Crystal	Space group	Case	Method	Remark	Result	experiment
(10-11)-oriented Rb4Lu3BiO8 surface	P63/mmc	-	band alignment in G0W0 (on r2SCAN's bands)	a learned potential puts a cut that couldn't be used 0.07 J/m² lower	G0W0 ionization potential of the most stable surface 4.78 eV; G0W0 electron affinity 0.34 eV	-
sodium disilicate	Aem2	-	r2SCAN	-	average volume per atom 14.1 Å^3/atom	Na2Si2O5 (P21/c): volume = 13.09 Å³/atom (diffraction)
Ta4S	P4/nmm	-	r2SCAN	-	ρ 14.12 g cm⁻³; E_coh 7.32 eV per atom; total density of states (TDOS) at EF 0.624 per eV per atom	-
LiV3N4	P63/mmc	-	r2SCAN	-	modulus of elasticity in shear 144 GPa; elastic modulus 357 GPa	-
α-lithium aluminum oxide	R-3m	V_O	the study of a defect in HSE06 (on r2SCAN's structures)	-	donor level below the CBM (HSE06) 4.35 eV; acceptor transition level of the defect above the valence band maximum (HSE06) 8.07 eV; distance of the deepest charge transition level from the closer band edge, calculated with HSE06 4.07 eV	-
(110)-oriented CdZn2Sn3N6 surface	Pc	-	r2SCAN+rVV10	-	surface energy σ 1.77 J/m2	-
LiLa2CuO2Te2	P-4m2	-	r2SCAN	-	calculated band gap 2.05 eV	-
CuMgAlS3	C2221	-	HSE06	-	average volume per atom 20.0 Å^3/atom	-
MnCoAs2	P-6m2	-	r2SCAN	-	magnetic moment per atom 1.10 Bohr magnetons per atom	-
iron monoaluminide	Imma	-	r2SCAN, from the Fermi surface	-	average plasma frequency 2.63 eV	-
Al5GeP4	I-4m2	-	PBEsol	-	average volume per atom 21.1 Å^3/atom	-
(0001)-oriented Co12Ir23Zn13 surface	P3m1	slab: large	r2SCAN	-	E_ads(N) from r2SCAN -1.06 eV; E_ads(O) from r2SCAN -0.21 eV; E_ads(N) − E_ads(O) (r2SCAN) -0.84 eV	-
Ti9W2O24	P21	-	r2SCAN+U	-	average volume per atom 10.8 Å^3/atom	-
TaNb2AuC2S	P-6m2	-	r2SCAN	-	ΔHf -0.70 eV per atom	-
KSr2Cr4P4	I4mm	-	r2SCAN+rVV10	-	exfoliation energy 26.7 meV/Å²; non-dispersion part of the exfoliation energy 19.1 meV/Å²	-
La15Pt44B16	P4/mmm	-	r2SCAN	-	calculated band gap 0.00 eV	-